Computed values

| Compound | Symmetry | Case | Method | Remark | Result | observed |
|---|---|---|---|---|---|---|
| GeInSbTe4 | - | sheet, on the lattice of GeBiSbTe4 | r2SCAN | doubtful | conduction band minimum below the vacuum level 4.96 eV | - |
| MgZnSi2O6 | R3 | -2.4% uniaxial strain along [11-20] | PBEsol | - | volume 8.8 A^3/atom | - |
| IrCu$_3$ | Fm-3m, No. 225 | - | PBE | doubtful: the cell is unstable against strain in DFT | elastic modulus C$_{11}$ 174.0 GPa; elastic modulus C$_{12}$ 186.8 GPa; elastic modulus C$_{44}$ 103.3 GPa | - |
| GaC$_2$N | Pmm2, No. 25 | - | PBE | - | calculated E$_{gap}$ 0.00 eV | - |
| GST124 (GeSb$_2$Te$_4$) | - | 2D form, +2% uniaxial strain along the shortest lattice vector, other dimensions fixed | HSE06@PBE | - | E$_{vac}$ − E$_{VBM}$ 5.19 eV | - |
| Hf$_2$SnSiO$_8$ | Pmmm, No. 47 | - | SevenNet-0 (machine-learned potential) | - | minimum optical phonon frequency ω$_{min}$ at the Γ point (imaginary modes negative) -183.2 cm⁻¹ | - |
| layered hexagonal aluminum nitride | - | +0.75% (10-10) biaxial strain | PBE | - | minimum optical phonon frequency ω$_{min}$ at the Γ point (imaginary modes negative) 147.8 cm⁻¹; ε$_∞$ (isotropic average) 4.698; polarization-averaged long-wavelength refractive index 2.167 | unstrained AlN (P63mc): electronic permittivity 4.6; unstrained AlN (wurtzite, P63mc): refractive index 2.2 (300 K) |
| nickel (Ni) | - | - | PBE | - | Debye temperature derived from elastic moduli 492.5 K | Debye temperature 450 K (low-temperature value) |
| ZrTa3Si4 | Pmm2 | - | PW91 | doubtful: it includes the strain energy of another functional's geometry | formation energy per atom -0.28 eV per atom | - |
| LaZn$_5$ | P6/mmm, No. 191 | -0.8% (0001) biaxial strain | SevenNet-0 (machine-learned potential) | - | volume 18.4 A^3/atom | unstrained LaZn5 (P6/mmm): volume 18.36 Å³/atom (296 K, diffraction) |
| Sc$_2$YInN$_4$ | Pmm2, No. 25 | - | HSE06 | - | calculated E$_g$^dir 1.802 eV | - |
| RuBiFe2O6 | R3 | at 3 GPa | HSE06 | - | calculated E$_{gap}$ 0.00 eV | - |
| ordered Hg$_{0.5}$Zn$_{0.5}$S | P3m1, No. 156 | at 8 GPa | LDA | - | volume 19.7 A^3/atom | - |
| CrFeCuIn | P4mm | at 2 GPa | PBEsol | not the ground state | net magnetic moment μ 1.22 Bohr magnetons per atom | - |
| TaVN$_2$ | P4/mmm, No. 123 | at 10 GPa | PBE | - | calculated E$_{gap}$ 0.00 eV | - |
| ferric chloride (FeCl$_3$) | - | 2D form | r2SCAN | - | E$_{vac}$ − E$_{VBM}$ 7.96 eV | - |
| TaNbN | P3m1, No. 156 | +1% uniaxial deformation along [0001] | PBEsol | - | mean strain normal to the load axis -0.331 % | - |
| ordered LiIn$_{0.5}$Ga$_{0.5}$ | P6$_3$/mmc, No. 194 | at 2 GPa | MACE-MPA-0 (machine-learned potential) | - | volume 19.3 A^3/atom | - |
| GaAl$_2$As$_3$ | P3m1, No. 156 | - | PBE | - | minimum optical phonon frequency ω$_{min}$ at the Γ point (imaginary modes negative) 60.54 cm⁻¹ | - |
| calcite-type cadmium carbonate | - | +3% (0001) biaxial strain | HSE06@PBE | - | calculated E$_g$^dir 5.256 eV | - |
| V$_3$Co$_2$NiSi$_3$ | P3m1, No. 156 | - | LDA | - | DOS within ~0.2 eV of E$_F$ 0.522 states/eV per atom; highest spin magnetic moment among all atomic sites 0.000 μB | - |
| LiAc$_4$HgGe$_2$ | R-3m, No. 166 | - | PET-MAD-S 1.6 (machine-learned potential) | - | compression modulus 44 GPa | - |
| MgZn$_4$S$_4$Se | R3m, No. 160 | +4.5% uniaxial deformation along [0001] | r2SCAN+D4 | - | calculated E$_g$^dir 1.872 eV | - |
| zinc telluride (ZnTe) | P6$_4$22, No. 181 | - | PBE | - | minimum optical phonon frequency ω$_{min}$ at the Γ point (imaginary modes negative) 39.11 cm⁻¹ | - |